Simulation summary

crystal, symmetry, case, experimental value, functional, remark, top optical phonon [cm⁻¹]
SrCa₄Mg, "P4/mmm, tetragonal", -, -, GAM, without LO-TO splitting, 215
Ba₂SrLa₃Ca₆, "I4mm, tetragonal", -, -, DFT (r2SCAN), without LO-TO splitting, 151
thortveitite-type scandium pyrogermanate, "C2/m, monoclinic", +1.5% (100) biaxial strain, -, DFT (PBEsol), without LO-TO splitting, 983
lead telluride, "P6₃/mmc, hexagonal", -, "PbTe (rocksalt, Fm-3m): highest zone-centre phonon 31.46 cm⁻¹ (296 K, inelastic neutron scattering)", GFN1-xTB (tight binding), without LO-TO splitting, 162